Calculated properties

| Crystal | Space group | System | experimental value | Method | Remark | Highest zone-center phonon frequency [cm-1] |
|---|---|---|---|---|---|---|
| fluorite-type CoSi<sub>2</sub> | Fm-3m, cubic | -2% (001) biaxial strain | - | GFN1-xTB (tight binding) | without LO-TO splitting | 353 |
| GeSSe | P3m1, trigonal | - | - | optB88-vdW | without LO-TO splitting | 331 |
| Sc<sub>2</sub>AlN<sub>3</sub> | P-3m1, trigonal | - | - | GGA-PBE | without LO-TO splitting | 685 |
| Cd<sub>2</sub>HfZrO<sub>6</sub> | Fm-3m, cubic | - | - | r²SCAN | without LO-TO splitting | 915 |
| TiTaRu<sub>2</sub> | P4/mmm, tetragonal | - | - | GGA-PBEsol | without LO-TO splitting | 278 |
| ReRu | P3m1, trigonal | - | - | PET-OMat-S (machine-learned potential) | without LO-TO splitting | 213 |
| BaAl<sub>2</sub>HfO<sub>6</sub> | P2<sub>1</sub>/m, monoclinic | - | - | MACE-MPA-0 (machine-learned potential) | without LO-TO splitting | 883 |
| SrNbO<sub>3</sub> | Pm-3m, cubic | constrained to the SrTiO<sub>3</sub> lattice | - | DFT-LDA | doubtful; without LO-TO splitting | 810 |
| HfO<sub>2</sub> | - | isolated sheet, -1.2% in-plane biaxial strain | - | GGA-PBE | without LO-TO splitting | 556 |
| AuAlO2 | P3m1 | - | - | MACE-MPA-0 (machine-learned potential) | without LO-TO splitting | 797 |
| Cu3PS2Se2 | C2 | - | - | GGA-PBEsol | without LO-TO splitting | 429 |
| wurtzite SiGe | P6<sub>3</sub>mc, hexagonal | -2.4% [11-20] uniaxial strain | Si0.5Ge0.5 (diamond-type random alloy, Fd-3m): highest zone-centre phonon 490 cm⁻¹ (film, 300 K, Raman scattering) | GGA-PBEsol | without LO-TO splitting | 413 |
| Ga<sub>3</sub>AlPAs<sub>3</sub> | Pm, monoclinic | - | - | PET-OMAD-S (machine-learned potential) | without LO-TO splitting | 406 |
| GaP | F-43m, cubic | constrained to the GaAs lattice | unstrained GaP (zinc blende, F-43m): highest zone-centre phonon 367.3 cm⁻¹ (300 K, Raman scattering) | RPBE+D4 | without LO-TO splitting | 319 |
| GaN | P-6m2 | - | GaN (F-43m): highest zone-centre phonon 552 cm⁻¹ | rev-vdW-DF2 | without LO-TO splitting | 710 |
| InGa<sub>2</sub>Al<sub>3</sub>Sb<sub>6</sub> | Pm, monoclinic | - | - | MACE-MPA-0 (machine-learned potential) | without LO-TO splitting | 293 |
| Ta2Si | I4/mcm | +2% biaxial strain in the (100) plane, other dimensions held | - | MACE-MPA-0 (machine-learned potential) | without LO-TO splitting | 335 |
| omega-phase Ti | - | - | - | PET-MAD-S 1.6 (machine-learned potential) | without LO-TO splitting | 217 |
| Y<sub>2</sub>PbZrO<sub>6</sub> | R32, rhombohedral | - | - | MACE-MPA-0 (machine-learned potential) | without LO-TO splitting | 623 |
| Ga<sub>2</sub>Al<sub>2</sub>SbAs<sub>3</sub> | R3m, rhombohedral | - | - | PET-MAD-S 1.6 (machine-learned potential) | without LO-TO splitting | 374 |
| FeS | - | isolated sheet, constrained to the FeSe lattice | - | SevenNet-0 (machine-learned potential) | without LO-TO splitting | 383 |
| Hf<sub>2</sub>IrNi | P4/mmm, tetragonal | - | - | MACE-MPA-0 (machine-learned potential) | without LO-TO splitting | 151 |
| CaPbHf<sub>2</sub>O<sub>6</sub> | Pmm2, orthorhombic | - | - | MACE-MPA-0 (machine-learned potential) | without LO-TO splitting | 755 |
| Ge<sub>3</sub>Si | P-4m2, tetragonal | -2% (100) biaxial strain | - | Tersoff (force field) | without LO-TO splitting | 453 |